First-principles data

Li3PSe4 in P-43m, no. 215; revTPSS; E_f -0.8 eV atom⁻¹
Li2SiS3 in Cc; SevenNet-l3i5 (machine-learned potential); volume 20 Å³/atom
AlGa2NSb2 in Imm2, no. 44; LDA; minimum optical phonon frequency ω_min at the Γ point (imaginary modes negative) 44.62 cm-1
Ga2InP2As in Cm, no. 8; PET-OMAD-S (machine-learned potential) (remark: without LO-TO splitting); maximum zone-center phonon frequency (no LO-TO splitting) 357 cm-1
ordered In0.5Ga0.5P0.75Sb0.25 in Cmm2, no. 35; HISS+SOC; calculated band-gap energy 0.9 eV
rhombohedral graphite (C) in R-3m, no. 166; optB88-vdW; minimum optical phonon frequency ω_min at the Γ point (imaginary modes negative) 857.0 cm-1
NiCoGeSi3 in R3m, no. 160, uniaxial [0001] strain of +1.6%; vdW-DF-C09; volume 14 Å³/atom
ordered AlI0.5Cl0.5Br2 in P1, no. 1; HSE06+D3(BJ); calculated band-gap energy 4.1 eV
rock-salt ScN in Fm-3m, no. 225, uniaxial ε_[111] = +4.5%, ε_⊥ = 0; r2SCAN (remark: without LO-TO splitting); maximum zone-center phonon frequency (no LO-TO splitting) 256 cm-1 [experimental value: ScN (Fm-3m): highest zone-centre phonon = 340.7 cm⁻¹ (film, spectroscopic ellipsometry)]
thortveitite-type Sc2Ge2O7, +0.75% isotropic strain within the (100) plane; MACE-MPA-0+D3(BJ) (machine-learned potential) (remark: without LO-TO splitting); maximum zone-center phonon frequency (no LO-TO splitting) 938 cm-1
Al2GaB2Sb5 in R3m, no. 160; HSE06; calculated E_g^dir 0.175 eV
Zn5Mg2Se7 in R3m, no. 160; CAM-B3LYP; calculated E_g^dir 5.122 eV